Calculated properties

TaPd6Al (P4/mmm)
functional: DFT-r2SCAN
volume: 14.8 Å³ per atom

GaAlNAs (Cc)
functional: PET-OMat-S (machine-learned potential)
elastic Debye temperature: 474.5 K

NbRu3 (P63/mmc), lattice fixed to that of VRu3
functional: DFT-HSE06
density of states within about 0.2 eV of the Fermi level: 0.759 states/eV per atom

La3YO8 (Cm)
functional: TM
remark: doubtful: it includes the strain energy of another functional's geometry
formation energy: -3.03 eV per atom

MgCd2ZnSe4 (Cm)
functional: DFT-r2SCAN
volume: 26.6 Å³ per atom

SrPdCuGe2 (I-4m2), at 16 GPa
functional: DFT (LDA)
remark: without LO-TO splitting
highest zone-center phonon: 292 cm⁻¹

Hf6W3Pd2Au (Cmmm)
functional: SOGGA
density of states within about 0.4 eV of the Fermi level: 0.717 states/eV per atom
energy of mixing from Hf2WPd and Hf2WAu in the P4/mmm structure: 4.084 meV/atom

gold (Au)
functional: PET-OMAD-S (machine-learned potential)
shear modulus (Hill average): 17.57 GPa
Young's modulus (Hill average): 50.86 GPa
elastic constant C11: 176.6 GPa
elastic constant C12: 152.9 GPa
elastic constant C44: 22.94 GPa
Poisson's ratio (Hill average): 0.447
experimental value: shear modulus = 27 GPa (fcc), Young's modulus = 74.5 GPa (electrodeposit), C11 = 192.44 GPa (single crystal, 296.5 K), C12 = 161 GPa (single crystal, 298 K), C44 = 42.4 GPa (cubic, 298 K), Poisson's ratio = 0.42 (fcc)

Sr2ZnBi2 (Cmc21)
functional: DFT-HSE06
volume: 34.2 Å³ per atom

Zr2TiGeO8 (Imm2)
functional: rigid-ion Morse (force field)
volume: 11.4 Å³ per atom

LiInRuH6 (P312)
functional: DFT-r2SCAN
density: 4.271 g/cm³
mean distance to the nearest neighbour: 1.774 Å
lattice constant a: 4.651 Å
lattice constant c: 4.749 Å
mean distance from the Li site to its 6 nearest neighbours: 2.034 Å

Zn6Se2Te3S (C2)
functional: optB86b-vdW
remark: doubtful: it includes the strain energy of another functional's geometry
formation energy: -0.31 eV per atom

ordered In0.5Al0.5P (P-4m2), at 1 GPa
functional: DFT-HSE06
calculated band gap: 2.12 eV
experimental value: In0.5Al0.5P (zincblende random alloy, F-43m): smallest direct gap = 2.6 eV (film, low-temperature optical absorption)

Fe6Sn3Si2Ge (Immm)
functional: DFT-PBEsol
density: 8.898 g/cm³
mean distance to the nearest neighbour: 2.526 Å
lattice constant a: 4.129 Å
lattice constant b: 5.889 Å
lattice constant c: 12.59 Å
mean distance from Ge to its 8 nearest neighbours: 2.570 Å

In2GaAsBi2 (I-4m2)
functional: PET-MAD-S 1.6 (machine-learned potential)
remark: without LO-TO splitting
highest zone-center phonon: 198 cm⁻¹

Ga3AlPAs3 (Amm2)
functional: PBEsol+D3(BJ)
lowest optical phonon at the zone centre (negative if imaginary): 55.17 cm⁻¹

GePb2Si2C4Sn (P1)
functional: DFT-HSE06
remark: without LO-TO splitting
highest zone-center phonon: 747 cm⁻¹

SrMg2InGe (I4mm)
functional: PET-OMAD-S (machine-learned potential)
bulk modulus: 41 GPa

YTeBr (Pmmn), biaxial ε∥ = +1%, (001) plane
functional: PET-MAD-S 1.6+D3(BJ) (machine-learned potential)
energy relative to the unstrained cell: 1.793 meV/atom
mean in-plane stress, positive in tension: 0.814 GPa

CaIrPtSi2 (I-4m2)
functional: DFT-PBEsol
calculated band gap: 0.00 eV

Ga4PAsSb2 (Pmm2)
functional: DFT-r2SCAN
formation energy: -0.31 eV per atom

Ti2CoAl3 (P4/mmm), on the lattice of Mn2CoAl3
functional: HISS
remark: without LO-TO splitting
highest zone-center phonon: 395 cm⁻¹

TaW (Cmme)
functional: LAK
density of states within about 0.2 eV of the Fermi level: 0.680 states/eV per atom
mean Fermi velocity: 5.867 10⁵ m/s

CsRbPdCl4 (Pmmm)
functional: LC-ωPBE
remark: without LO-TO splitting
highest zone-center phonon: 339 cm⁻¹